* Ruddlesden-Popper SrSm₂Al₂O₇: PBEsol GH 100.2 GPa, VRH-averaged elastic modulus E 252.7 GPa, C11 298.4 GPa, C12 100.4 GPa [observed: shear modulus = 109.1 GPa (polycrystal, sound velocity), Young's modulus = 252.3 GPa (polycrystal, 94.8% dense, sound velocity)]
* Zr₅AlPb₂ (101) [I4/mcm, tetragonal], 12.3 Å thick film: PBEsol workfunction 3.70 eV
* PdGaAl [I4mm, tetragonal]: PBEsol volume per atom 14.8 A^3/atom
* IrRh₂Co₄ [C2/m, monoclinic]: HSE06 electronic DOS in a window of about ±0.4 eV centered on the Fermi energy 0.460 states/eV per atom, spin polarization near the Fermi level -47.00 %, maximum atom-resolved spin moment 2.218 μB
* TaMo₇ [P4/mmm, tetragonal], neutral point defect v_Ta, Ta-rich environment, 32 atoms per supercell: r²SCAN E_form 4.06 eV
* HfZr₃WC₅ [R3m, rhombohedral], neutral point defect Hf_Zr (site 2 of 3), 30-site supercell: rev-vdW-DF2 (remark: doubtful: the cells may differ in a second way, such as a distortion that only some of them made, so their differences needn't come from the stated change) electronic DOS in a window of about ±0.4 eV centered on the Fermi energy 0.217 states/eV per atom
* Sc2Rh5CuB2 [P4/mbm], Li substituting for Cu, 1 in 4: r²SCAN electronic DOS in a window of about ±0.4 eV centered on the Fermi energy 0.442 states/eV per atom
* LaSc2NO2 [P-3m1]: r²SCAN cell parameter a 3.238 angstrom, unit-cell edge length c 8.526 angstrom
* TiMo₂Si₂C₅ [P3m1, trigonal], neutral point defect v_C (site 2 of 5), 40-site supercell: PBEsol electronic DOS in a window of about ±0.4 eV centered on the Fermi energy 0.486 states/eV per atom
* V₄In₂CN [P3̄m1, trigonal]: PBEsol compression modulus 170 GPa
* Ca₂In₂Bi₃ (110) [C2/m, monoclinic], 8.7 Å thick film: HSE03 (remark: doubtful: it includes the strain energy of another functional's geometry) surface energy per unit area 0.45 J/m^2
* rock-salt ZrC [Fm3̄m, cubic], point defect Ca_Zr, 1 of 16 replaced: r²SCAN ΔE_sub 4.42 eV
* Au₅In [R32, rhombohedral]: optB88-vdW (remark: doubtful) electronic DOS in a window of about ±0.4 eV centered on the Fermi energy 0.331 states/eV per atom
* Sc₂Pd₂Pt₂Zn₃ [Cm, monoclinic]: WC calculated band gap 0.00 eV
* VMo₂TaS₈ [Imm2, orthorhombic], neutral point defect Ta_Mo, 24-atom cell, μi = μi(pure element): HSE06+D3(BJ) (remark: doubtful: it includes the strain energy of another functional's geometry) E_form -0.76 eV
* Ta₄In (001) [I4/m, tetragonal], 3.5 Å thick film: r²SCAN+SOC surface energy per unit area 2.30 J/m^2
* CdIn₂O₄ [I4₁/amd, tetragonal], point defect Sr_Cd, 1 of 4 replaced: B1WC calculated largest gap near EF 2.424 eV, calculated energy separation between the highest filled and lowest empty states 2.424 eV
* BeZn3Te4 [P-4m2], Cl substituting for Te (next to 2 Be and 2 Zn), 1 in 16: HSE06 calculated largest gap near EF 1.943 eV, calculated energy separation between the highest filled and lowest empty states 0.000 eV
* Ti3MoC3 [Cmcm]: PBEsol compression modulus 249 GPa
* CdZnO2 [Cmc21], (110) surface, 9.1 Å film: r²SCAN+D3(BJ) (remark: doubtful: the cells may differ in a second way, such as a distortion that only some of them made, so their differences needn't come from the stated change) surface energy per unit area 1.24 J/m^2
* Sc₄BiS₂ [P2₁/m, monoclinic], point defect Sn_Bi, 1 of 4 replaced: LDA (remark: doubtful: it includes the strain energy of another functional's geometry) ΔE_sub 0.19 eV
* La5Ga4Al [P4/mmm]: r²SCAN electronic DOS in a window of about ±0.2 eV centered on the Fermi energy 0.465 states/eV per atom
* LaNiCu₂ [R3m, rhombohedral], neutral point defect Cu_Ni, 32-atom cell, μi = μi(pure element): PBEsol E_form 0.23 eV
* In2GaAlSe6 [C2/c], (001) surface, 5.3 Å film: PBEsol surface energy per unit area 0.14 J/m^2